Simulation summary

MoSe₄Ta (space group P2/m, monoclinic), at 1 GPa by rev-vdW-DF2 → volume 20.6 Å³/atom
Au₂CuInSb (space group P3m1, trigonal) by PET-OMAD-S (machine-learned potential) (remark: without LO-TO splitting) → top optical phonon 165 cm-1
CaHf₂O₆Pb (space group P4/mmm, tetragonal), at 3 GPa by DFT (PBEsol) → calculated band gap 3.23 eV
GeO₄Si (space group P2₁/c, monoclinic), -1% uniaxial strain along [001] by HSE06@PBE → calculated band gap 4.61 eV
BaTiO3 (space group C2221), +2.4% biaxial strain in the (001) plane, other dimensions held by DFT (PBE) → hole mass (harmonic mean over directions) 1.673 m_e
Ga₂Th (space group I4₁/amd, tetragonal), +1.6% biaxial strain in the (001) plane by r2SCAN meta-GGA → energy relative to the unstrained cell 7.035 meV/atom, mean in-plane stress, positive in tension 3.093 GPa
Janus SnSSe (space group P3m1) by PBE+D3(BJ) (remark: without LO-TO splitting) → top optical phonon 307 cm-1
MgO₃Sn (space group R32, rhombohedral) by DFT (PBEsol) → calculated smallest direct gap 2.353 eV
CrMoO₆ (space group P4/mmm, tetragonal) by DFT (PBE) → energy of formation -1.54 eV/atom
theta-Ni2Si (space group P63/mmc), at 15 GPa by GFN1-xTB (tight binding) → volume 11.0 Å³/atom; vs experiment: Ni2Si (P63/mmc) at ambient pressure: volume 10.22 Å³/atom (diffraction)
O₅SiW (space group I4mm, tetragonal) by HSE06@PBE → calculated smallest direct gap 3.509 eV
CrN₃TiZr (space group P3m1, trigonal) by RPBE → density of states within about 0.2 eV of the Fermi level 0.399 states/eV per atom, spin polarisation near the Fermi level 4.08 %, largest spin moment on one atom 2.037 μB
NW (space group P6₃mc, hexagonal), -1.2% biaxial strain in the (10-10) plane by PET-OMat-S (machine-learned potential) → volume 11.8 Å³/atom; vs experiment: unstrained NW (P-6m2): volume 10.23 Å³/atom (diffraction)
CdHgSe₃Zn (space group Imm2, orthorhombic), -1.5% uniaxial strain along [100] by MACE-MPA-0 (machine-learned potential) → energy relative to the unstrained cell 0.885 meV/atom, uniaxial stress, positive in tension -0.671 GPa
YPSe2Te2 (space group P-6m2) by PBE+D3(BJ) → density 5.641 g/cm³, mean distance to the nearest neighbour 2.822 Å, lattice constant a 4.009 Å, lattice constant c 11.28 Å, mean distance from the P site to its 6 nearest neighbours 2.790 Å
B20 MnSi (space group P2₁3, cubic) by optB88-vdW (remark: doubtful: it includes the strain energy of another functional's geometry) → energy of formation -0.36 eV/atom; vs experiment: formation enthalpy -14.48 kcal/mol (298 K)